DFT results

formula, symmetry, case, experiment, method, remark, result
tin disulfide (SnS2), -, "2D slab, biaxial strain ε∥ = +3%", -, DFT-PBEsol, without LO-TO splitting, top zone-centre optical mode 338 cm-1
ZnSiN2, P3m1, -, "ZnSiN2 (Pna21): refractive index 2.179 (film, at 676.4 nm, in the basal plane, TE min guided mode, assumed to be n_x)", PBE+D3(BJ), doubtful, mean high-frequency relative permittivity 5.898; zero-frequency electronic refractive index (directional average) 2.429
rhombohedral Cu3 Li1 O2, "R-3m, rhombohedral", -, -, DFT-PBE, -, computed Eg (direct) 1.302 eV
trigonal Al1 Ga5 N6, "P31m, trigonal", -, -, DFT-r2SCAN, -, volume per atom 11.2 Å^3/atom
ZrO2, P42/nmc, -1.6% uniaxial strain along [100], "unstrained ZrO2 (tetragonal, P42/nmc): highest zone-centre phonon 648 cm⁻¹ (powder, Raman spectroscopy)", DFT-PBEsol, without LO-TO splitting, top zone-centre optical mode 649 cm-1
tetragonal Cu2 Ir1, "I4/mmm, tetragonal", -1% equibiaxial strain in (110), -, DFT-PBEsol, -, a-axis lattice constant 2.636 Å; c lattice constant 10.58 Å; density 14.43 g cm⁻³; ⟨dNN⟩ 2.518 Å; smallest first-neighbour distance of copper 2.483 Å; maximum distance from Cu to its first-shell neighbors 2.636 Å
As1 Cl1 V1, -, "2D slab, same cell size and shape as VAsBr", -, DFT-PBE, -, electronic DOS in a window of about ±0.2 eV centered on the Fermi energy 1.059 states/eV per atom; spin polarization around the Fermi energy 99.43 %; largest atomic spin magnetic moment 1.002 Bohr magnetons
monoclinic As1 Fe1 Ga1 Mn1, "P2_1, monoclinic", +0.75% equibiaxial strain in (010), -, PET-OMat-S (machine-learned potential), -, "strain-induced change in total energy 0.975 meV per atom; average in-plane normal stress (+ tensile, − compressive) 1.518 GPa"
tetragonal ordered Sr0.5Ca0.5RuO3, "I-42m, tetragonal", +3% equibiaxial strain in (001), -, SevenNet-l3i5 (machine-learned potential), -, "strain-induced change in total energy 13.63 meV per atom; average in-plane normal stress (+ tensile, − compressive) 5.706 GPa"
Pb2RuNbO6, P4/mcc, -, -, DFT-PBE, -, largest atomic spin magnetic moment 0.608 Bohr magnetons; total energy with respect to the I4/m-ordered phase 13.83 meV per atom
hexagonal Se4 W1 Zr1, "P-6m2, hexagonal", -, -, GFN1-xTB (tight binding), -, stiffness matrix element C33 71.81 GPa; stiffness matrix element C44 5.87 GPa; ν_VRH 0.325
tetragonal C1 N2 Nb2 Ti1, "I4mm, tetragonal", -, -, DFT-PBE, -, volume per atom 10.6 Å^3/atom
orthorhombic ordered Mg0.5Cd0.5Se0.25Te0.75, "Fmm2, orthorhombic", +0.8% equibiaxial strain in (001), -, DFT-PBEsol, -, min. optical phonon freq. at Γ (imag. as negative) 42.85 cm-1; mean high-frequency relative permittivity 6.802; zero-frequency electronic refractive index (directional average) 2.608
tetragonal Co1 Fe1 Ni3 Pt3, "P-4m2, tetragonal", -, -, DFT (LDA), -, formation energy per atom -0.06 eV per atom
orthorhombic Hf2 K1 O6 Sc1, "Amm2, orthorhombic", same cell size and shape as KScTi2O6, -, DFT-PBEsol, -, reciprocal of the direction-averaged inverse hole effective mass 1.569 m₀
trigonal ordered Cd0.5Zn0.5Se, "P3m1, trigonal", -, "Cd0.5Zn0.5Se (alloy, F-43m): band gap 2.1 eV (experimental value quoted from Adachi's 2009 compilation)", DFT (LDA), -, computed band gap 0.47 eV
trigonal Bi2 Ca1 Mg2, "P-3m1, trigonal", under uniaxial strain of -1.5% in the [0001] direction, -, GW (G0W0@PBE), -, computed Eg (direct) 0.984 eV
δ-tungsten carbide, -, +1% equibiaxial strain in (0001), unstrained WC (P-6m2): volume 10.32 Å³/atom (diffraction), PET-OMat-S (machine-learned potential), -, volume per atom 10.7 Å^3/atom
MoTiS4, -, sheet, -, DFT-PBEsol, -, electronic DOS in a window of about ±0.2 eV centered on the Fermi energy 0.545 states/eV per atom
monoclinic Hg2 Te3 Zn1, "C2, monoclinic", +2% equibiaxial strain in (100), -, DFT-PBEsol, -, "strain-induced change in total energy 3.293 meV per atom; average in-plane normal stress (+ tensile, − compressive) 0.865 GPa"
cesium tin(IV) iodide double perovskite, -, under uniaxial strain of -2% in the [111] direction, -, DFT-PBE, without LO-TO splitting, top zone-centre optical mode 151 cm-1
orthorhombic Mo1 N2 Zr1, "Pnnm, orthorhombic", -, -, DFT-PBE, -, formation energy per atom -0.90 eV per atom
tetragonal Hf1 Nb1 O8 Zr2, "I-4, tetragonal", under uniaxial strain of -3% in the [001] direction, -, DFT-PBE, doubtful, electronic DOS in a window of about ±0.4 eV centered on the Fermi energy 0.326 states/eV per atom
fresnoite (Ba2TiSi2O8), -, +3% equibiaxial strain in (001), -, DFT-PBE, doubtful, conduction-band effective mass 3.12 m₀
cubic Hg1 Ir4 Zr1, "F-43m, cubic", same cell size and shape as ZrIr4In, -, DFT (LDA), -, ⟨dNN⟩ 2.722 Å; mean Hg-site bond distance (CN = 16) 3.057 Å
hexagonal ordered GaTe0.5Se0.5, "P-6m2, hexagonal", -, -, MACE-MPA-0+D3(BJ) (machine-learned potential), -, formation energy per atom -0.45 eV per atom
monoclinic ordered Al0.5Ga0.5B2N3, "Pm, monoclinic", "biaxially strained by -3% in the (001) plane, cell otherwise fixed", -, HSE06@PBE, -, computed band gap 3.74 eV
tetragonal Br6 Cs2 Hg1 In1, "P4/mmm, tetragonal", -, -, SevenNet-l3i5 (machine-learned potential), -, stiffness matrix element C44 6.10 GPa
trigonal Hg6 S1 Se5, "P3m1, trigonal", -, -, PET-MAD-S 1.6 (machine-learned potential), -, K0 48 GPa
SnWO5, I4mm, at 1.5 GPa, -, DFT-PBE, -, volume per atom 18.7 Å^3/atom
tetragonal Al5 In1 N6, "P4/mmm, tetragonal", -, -, DFT-PBE, -, computed band gap 2.39 eV
Au3In4, I4/mmm, -, -, DFT (LDA), -, volume per atom 20.3 Å^3/atom